{"compound": "Cd2MgSe2Te", "space_group": "Immm", "method": "SevenNet-0 (machine-learned potential)", "remark": "without LO-TO splitting", "highest Γ-point phonon frequency [1/cm]": 179}
{"compound": "BaAu2P4", "space_group": "Fddd", "system": "under biaxial strain of -1% in the (010) plane", "method": "HISS", "remark": "without LO-TO splitting", "highest Γ-point phonon frequency [1/cm]": 494}
{"compound": "HfSiC2", "space_group": "P6_3mc", "method": "PET-OMAD-S+D3(BJ) (machine-learned potential)", "remark": "without LO-TO splitting", "highest Γ-point phonon frequency [1/cm]": 848}
{"compound": "B2 IrAl", "space_group": "Pm-3m", "system": "-0.75% strain applied along the [001] axis", "method": "PET-OMat-S (machine-learned potential)", "remark": "without LO-TO splitting", "highest Γ-point phonon frequency [1/cm]": 281}
{"compound": "Pt3Rh", "space_group": "Pm-3m", "system": "under an applied pressure of 2 GPa", "method": "PET-OMAD-S (machine-learned potential)", "remark": "without LO-TO splitting", "highest Γ-point phonon frequency [1/cm]": 216}
{"compound": "NbW5V2", "space_group": "I4/mmm", "method": "PET-OMAD-S (machine-learned potential)", "remark": "without LO-TO splitting", "highest Γ-point phonon frequency [1/cm]": 280}
{"compound": "BS (boron monosulfide)", "space_group": "Fmm2", "method": "PBEsol+D3(BJ)", "remark": "without LO-TO splitting", "highest Γ-point phonon frequency [1/cm]": 1016, "expt.": "BS (rhombohedral, gamma-GaS type, R-3m): highest zone-centre phonon = 1047 cm⁻¹ (powder, 300 K, Raman spectroscopy)"}
{"compound": "Cu2HgIn2Se3S2", "space_group": "Cm", "method": "PET-OMAD-S (machine-learned potential)", "remark": "without LO-TO splitting", "highest Γ-point phonon frequency [1/cm]": 310}
{"compound": "V4Pd", "space_group": "Fmmm", "method": "PBEsol", "remark": "without LO-TO splitting", "highest Γ-point phonon frequency [1/cm]": 269}
{"compound": "MgRuGa", "space_group": "Pmmm", "system": "+2.4% biaxial strain in (100), no Poisson relaxation", "method": "SG4", "remark": "without LO-TO splitting", "highest Γ-point phonon frequency [1/cm]": 292}
{"compound": "Mg2Hg3STe4", "space_group": "R3m", "method": "PET-OMat-S (machine-learned potential)", "remark": "without LO-TO splitting", "highest Γ-point phonon frequency [1/cm]": 260}
{"compound": "BeCdZn2S4", "space_group": "R3m", "system": "under biaxial strain of +3% in the (0001) plane", "method": "PBEsol", "remark": "without LO-TO splitting", "highest Γ-point phonon frequency [1/cm]": 595}
{"compound": "ZrTa2AlC2", "space_group": "P6_3mc", "method": "PBEsol", "remark": "without LO-TO splitting", "highest Γ-point phonon frequency [1/cm]": 663}
{"compound": "zinc-blende AlP", "space_group": "F-43m", "method": "LDA", "remark": "without LO-TO splitting", "highest Γ-point phonon frequency [1/cm]": 440, "expt.": "zone-centre TO phonon = 54.6 meV (300 K)"}
{"compound": "VC (vanadium carbide)", "space_group": "Cmcm", "system": "in the VB lattice", "method": "PBEsol", "remark": "without LO-TO splitting", "highest Γ-point phonon frequency [1/cm]": 508}
{"compound": "LiCuS", "space_group": "P6_3/mmc", "method": "vdW-DF2", "remark": "without LO-TO splitting", "highest Γ-point phonon frequency [1/cm]": 318}
{"compound": "NiO2F2", "space_group": "P-1", "system": "+1.2% strain applied along the [010] axis", "method": "rVV10", "remark": "without LO-TO splitting", "highest Γ-point phonon frequency [1/cm]": 1186}
{"compound": "Ba2SrCaS4", "space_group": "P2/m", "system": "+2.25% strain applied along the [100] axis", "method": "PET-OMAD-S (machine-learned potential)", "remark": "without LO-TO splitting", "highest Γ-point phonon frequency [1/cm]": 243}
{"compound": "MgCdHg4Te6", "space_group": "P3m1", "system": "+0.5% biaxial strain in the (0001) plane", "method": "r2SCAN", "remark": "without LO-TO splitting", "highest Γ-point phonon frequency [1/cm]": 253}
{"compound": "Pd7In", "space_group": "I4/mmm", "system": "+3% strain applied along the [100] axis", "method": "GFN1-xTB (tight binding)", "remark": "without LO-TO splitting", "highest Γ-point phonon frequency [1/cm]": 187}
{"compound": "KLaGe2O6", "space_group": "Imm2", "method": "BEEF-vdW", "remark": "without LO-TO splitting", "highest Γ-point phonon frequency [1/cm]": 713}
{"compound": "WP", "space_group": "I41md", "method": "HSE06", "remark": "without LO-TO splitting", "highest Γ-point phonon frequency [1/cm]": 465}
{"compound": "CdTa3B8", "space_group": "P6/mmm", "method": "PBEsol", "remark": "without LO-TO splitting", "highest Γ-point phonon frequency [1/cm]": 835}
{"compound": "InAl2GaAsSb3", "space_group": "Pm", "method": "PET-MAD-S 1.6 (machine-learned potential)", "remark": "without LO-TO splitting", "highest Γ-point phonon frequency [1/cm]": 327}
{"compound": "MoTa3", "space_group": "Immm", "system": "at 8 GPa", "method": "HSE06", "remark": "without LO-TO splitting", "highest Γ-point phonon frequency [1/cm]": 230}
{"compound": "Na2PtS2", "space_group": "Immm", "method": "PET-OMAD-S (machine-learned potential)", "remark": "without LO-TO splitting", "highest Γ-point phonon frequency [1/cm]": 352}
{"compound": "In2Al2PSb3", "space_group": "R3m", "system": "under biaxial strain of -3% in the (0001) plane", "method": "PBEsol", "remark": "without LO-TO splitting", "highest Γ-point phonon frequency [1/cm]": 410}
{"compound": "clausthalite (lead selenide)", "system": "-2.4% strain applied along the [111] axis", "method": "N12", "remark": "without LO-TO splitting", "highest Γ-point phonon frequency [1/cm]": 36, "expt.": "unstrained PbSe (NaCl type, Fm-3m): zone-centre TO phonon = 44 cm⁻¹ (77 K)"}
{"compound": "PdRh2Pt", "space_group": "I-4m2", "method": "SevenNet-l3i5 (machine-learned potential)", "remark": "without LO-TO splitting", "highest Γ-point phonon frequency [1/cm]": 184}
{"compound": "CdSn2Se2Te", "space_group": "P3m1", "system": "under biaxial strain of -3% in the (0001) plane", "method": "r2SCAN", "remark": "without LO-TO splitting", "highest Γ-point phonon frequency [1/cm]": 157}
{"compound": "PbCdSnS3", "space_group": "P3m1", "method": "vdW-DF3-opt1", "remark": "without LO-TO splitting", "highest Γ-point phonon frequency [1/cm]": 243}
{"compound": "K2Li2ThO4", "space_group": "C2/m", "system": "under biaxial strain of -2.25% in the (001) plane", "method": "PBEsol", "remark": "without LO-TO splitting", "highest Γ-point phonon frequency [1/cm]": 562}